DFT results

[PBE0@PBE] PbSnSi2S6 in R3: calculated energy band gap = 2.34 eV
[DFT (PBE)] TaNbO5 in Pmc21: ρ = 4.689 g/cm^3, mean nearest-neighbour (NN) spacing = 1.862 Å, length of lattice vector a = 3.600 Å, cell parameter along the b axis = 5.762 Å, lattice parameter c = 12.08 Å, avg. distance from Ta to its 5 NNs = 1.938 Å
[DFT (PBE)] IrWO5 in Amm2, neutral Ir-on-W antisite, 28-atom cell, from the pure elements: formation energy E_f = 5.18 eV
[HSE06@PBE] WSeTe in P63mc, sheet, number of layers: 1: calculated smallest valence-to-conduction band gap at the same k-point = 2.015 eV
[optB88-vdW] BiSnSbTe4 in R3m: hole conductivity effective mass (directional harmonic mean) = 0.106 m₀, Hill shear modulus = 19.59 GPa, Hill-averaged Young's modulus = 48.61 GPa, C11 = 66.52 GPa, C12 = 16.97 GPa
[DFT-LDA] ZrTiCN (110) surface in P4/mmm, slab thickness = 6.7 Å: vacuum work function = 3.44 eV
[DFT (PBE)] ordered PbS0.5Se0.5 (100) surface in Pmn21, slab thickness = 8.6 Å: calculated energy band gap = 1.01 eV; vs experiment: bulk PbS0.5Se0.5 (alloy, Fm-3m): band gap = 0.33 eV (300 K)
[r2SCAN meta-GGA] ordered TaW0.5Mo0.5P2 in Amm2: length of lattice vector a = 3.273 Å, cell parameter along the b axis = 6.490 Å, lattice parameter c = 11.36 Å